Calculated properties

DFT-PBEsol gives TiIr3O8 [Cmmm] (-1% uniaxial strain along [001]) a longest Ti bond length in the first coordination shell of 1.962 Å and a mean transverse normal strain of 0.406 %.
DFT-PBE predicts that Mg2Sn2SiO8 [C2/m, #12] has an average electron effective mass of 0.32 mₑ.
DFT-PBEsol predicts that CoRuNi2Ge4 [Pm, #6] has a crystallographic density Dx of 8.799 g cm⁻³, a mean distance to the closest neighbouring atom of 2.357 Å, an a of 5.552 Å, a lattice constant b of 3.177 Å, a c-axis lattice parameter of 6.076 Å and a β (conventional cell) of 90.30 degrees.
DFT-PBEsol predicts that Rh5B4 [P63/mmc] (at 2 GPa) has an a of 3.313 Å, a c-axis lattice parameter of 20.07 Å, a crystallographic density Dx of 9.707 g cm⁻³, a mean distance to the closest neighbouring atom of 2.118 Å, a min. B–1NN distance of 2.066 Å and a longest B bond length in the first coordination shell of 2.276 Å. Measurements on Rh5B4 (P63/mmc) at ambient pressure find a = 3.306, c = 20.394 Å (diffraction). Measurements on Rh5B4 (hexagonal, P63/mmc) at ambient pressure find a density of 9.6 g/cm³ (theoretical density from lattice).
rev-vdW-DF2 gives WMo3S8 [Pmm2] (+1.5% biaxial strain in the (010) plane) a hole eff. mass (directional harmonic avg.) of 0.693 mₑ, a strain energy of 6.418 meV/atom and a mean biaxial stress (tension positive) of 3.958 GPa.
DFT-r2SCAN gives Hf2W2AlC3 [P-3m1, #164] (+3% biaxial strain parallel to (0001)) a V/N of 13.7 Å³ per atom.
rev-vdW-DF2 gives AlBN2 [Pmm2] an a of 2.766 Å, a lattice constant b of 6.232 Å, a c-axis lattice parameter of 5.016 Å, a crystallographic density Dx of 2.528 g cm⁻³ and a mean distance to the closest neighbouring atom of 1.540 Å.
rigid-ion Morse (force field) predicts that Ba2SrZr3O9 [P4/mmm, #123] (remark: without LO-TO splitting) has a highest phonon wavenumber at q = 0 (without LO–TO splitting) of 880 1/cm.
DFT (LDA) predicts that Y2O3 [P21/m] has an average electron effective mass of 0.95 mₑ.
SCAN predicts that AuAlO3 [C2/c, #15] (remark: doubtful: it includes the strain energy of another functional's geometry) has a formation energy per atom of -1.59 eV atom⁻¹.
PET-MAD-S 1.6 (machine-learned potential) predicts that ZrWMo2N4 [P2/m] (-1.5% uniaxial strain along [010]) has a strain energy of 2.752 meV/atom and a uniaxial stress (tension positive) of -5.473 GPa.
PBE0@PBE gives In3AlO6 [R3] (+1.5% uniaxial strain along [1-100]) a calculated lowest direct band-gap energy E_dir of 4.079 eV.
rigid-ion Morse (force field) predicts that rutile GeO2 [P42/mnm] (-1% biaxial strain in the (001) plane) has a strain energy of 3.047 meV/atom and a mean biaxial stress (tension positive) of -5.303 GPa.
RPBE gives Ba2ZrPbO6 [P4/mmm, #123] an average electron effective mass of 0.25 mₑ.
DFT-PBEsol predicts that ordered Ga0.5Al0.5N [P3m1, #156] (under uniaxial strain of -1.5% in the [1-100] direction, other dimensions fixed) has a lowest Γ-point phonon frequency excluding acoustic modes (imaginary reported as negative) of 177.6 1/cm.
DFT-PBE gives a sheet of AuCl (lattice parameters set to AuBr values) a distance between the outermost atomic planes of 3.651 Å.
PET-OMAD-S (machine-learned potential) predicts that PbCdTe2 [R-3m] (+1% biaxial strain in the (11-20) plane) has a V/N of 30.3 Å³ per atom.
PBE+U predicts that Ca6Mn3FeO12 [R32, #155] has a V/N of 12.1 Å³ per atom.
DFT-PBE gives Ag6STeI2 [C2, #5] a V/N of 26.9 Å³ per atom.
DFT-PBE predicts that Mo5Si3 [P63/mcm] (-3% uniaxial strain along [0001], other dimensions held) has an average DOS within approximately ±0.4 eV of the Fermi level of 0.786 states/eV per atom, a strain energy of 18.54 meV/atom and a uniaxial stress (tension positive) of -13.57 GPa.
PET-OMat-S (machine-learned potential) gives a sheet of SiV2MoO10 (uniaxial strain εyy = +1.5%, y in-plane and ⊥ shortest lattice vector) a strain energy of 0.596 meV/atom and a uniaxial stress (tension positive) of 0.485 N/m.
DFT (LDA) predicts that InN [P-6m2, #187] (P-6m2 symmetry prior to optimization) has a V/N of 15.0 Å³ per atom. Measurements on InN (P63mc) find a volume of 15.39 Å³/atom (diffraction).
AM05 gives FePt [Pm-3m, #221] (remark: not the ground state; doubtful: it includes the strain energy of another functional's geometry) a formation energy per atom of -0.01 eV atom⁻¹. Experiment gives FePt (P4/mmm) a formation enthalpy of -46 kJ/mol (high-temperature direct synthesis calorimetry).
DFT-PBE gives Ni9Ga3C [P4/mmm, #123] (+0.75% biaxial strain parallel to (001)) an a of 3.750 Å, a c-axis lattice parameter of 10.49 Å, a crystallographic density Dx of 8.430 g cm⁻³, a mean distance to the closest neighbouring atom of 2.249 Å, a min. Ni–1NN distance of 1.851 Å and a longest Ni bond length in the first coordination shell of 2.652 Å.
DFT-PBEsol gives CoB [Cmcm] (+2.4% uniaxial strain along [100], other dimensions held) (remark: doubtful: it includes the strain energy of another functional's geometry) a strain energy of 16.54 meV/atom.
MACE-MPA-0 (machine-learned potential) predicts that B2 PdIn has a G_Hill of 23.68 GPa, a modulus of elasticity (Hill average) of 66.06 GPa, a stiffness matrix element C11 of 116.9 GPa, a stiffness matrix element C12 of 98.40 GPa, a stiffness matrix element C44 of 43.61 GPa and a Poisson's ratio (Hill) of 0.395.
MACE-MPA-0 (machine-learned potential) predicts that SnHfSiO6 [P2221, #17] (0% unlike-species pairs, P2221 ordering) has a formation energy per atom of -2.59 eV atom⁻¹.
PET-MAD-S 1.6 (machine-learned potential) gives CdZn2S3 [P3m1, #156] ((0001)-plane biaxial strain: +2.4%, cell clamped out of plane) a strain energy of 11.05 meV/atom and a mean biaxial stress (tension positive) of 3.307 GPa.
DFT-PBE predicts that TlVC2 [R3m, #160] (remark: without LO-TO splitting) has a highest phonon wavenumber at q = 0 (without LO–TO splitting) of 768 1/cm.
PET-MAD-S 1.6 (machine-learned potential) predicts that Ag3SCl [R3] (remark: without LO-TO splitting) has a highest phonon wavenumber at q = 0 (without LO–TO splitting) of 281 1/cm.
rigid-ion Morse (force field) gives ordered Mg0.5Zn0.5O [P-4m2, #115] (-2% biaxial strain parallel to (001)) a V/N of 11.8 Å³ per atom.
DFT-PBEsol gives HfMnGe [P-62m, #189] ([0001] axis strained uniaxially by +1.5%) (remark: doubtful) a net magnetic moment μ of 0.67 μ_B/atom.